Pt₂NiCuAl₅ [P3m1, #156], at 1.5 GPa
functional: DFT-PBEsol
cell length a: 4.023 Å
c: 10.23 Å
volumetric mass density: 7.497 g/cc
average distance from each atom to its closest neighbor: 2.450 Å
distance from nickel to the closest atom in its first coordination shell: 2.373 Å
distance from nickel to the furthest atom in its first coordination sphere: 2.940 Å

In3AlN4 [C2/m]
functional: HSE06@PBE
calculated bandgap: 1.62 eV

ordered Mg₀.₂₅Cd₀.₅Zn₀.₂₅S [P3m1, #156], +1.5% biaxial strain in the (0001) plane
functional: DFT-PBEsol
lattice strain perpendicular to the (0001) planes: -1.205 %

NbSnSe2Te2, sheet, +4.8% biaxial strain in its plane
functional: DFT-PBEsol
calculated bandgap: 0.00 eV

Ga5Al3Se8 [P3m1], +1% biaxial strain in the (0001) plane
functional: PBEsol+D3(BJ)
calculated bandgap: 0.91 eV

ScGaO₃ [Pnma, #62], +1.5% uniaxial strain along [001]
functional: DFT-PBE
E_strained − E_unstrained: 1.658 meV/atom
uniaxial stress (+ tensile, − compressive): 3.540 GPa

TaNb₂AsO₁₀ [Pm, #6], at 8 GPa
functional: HSE06@PBE
calculated bandgap: 1.98 eV

ordered SrZr₀.₅Ti₀.₅O₃ [P4mm, #99]
functional: DFT-PBEsol
structural energy difference relative to the Amm2 form: 2.97 meV/atom

WSSe [P6̄m2, #187]
functional: HSE06@PBE
calculated bandgap: 1.30 eV
lab value: WSSe (P3m1): optical gap = 1.9 eV (film, 1 layer, 0 K, photoluminescence)

HfTi₅N₆ [C2/m, #12], -0.8% uniaxial strain along [100]
functional: MACE-MPA-0 (machine-learned potential)
E_strained − E_unstrained: 0.788 meV/atom
uniaxial stress (+ tensile, − compressive): -3.183 GPa

MnPSe₃, 2D sheet
functional: DFT-PBE
remark: not the ground state
density of states N(E) averaged over approximately EF ± 0.2 eV: 0.410 states/eV per atom
spin polarization near EF: 55.56 %
maximum local spin moment: 4.016 μ_B

ordered PbHf₀.₅Zr₀.₅O₃ [Fm3̄m, #225]
functional: HSEsol
calculated bandgap: 3.39 eV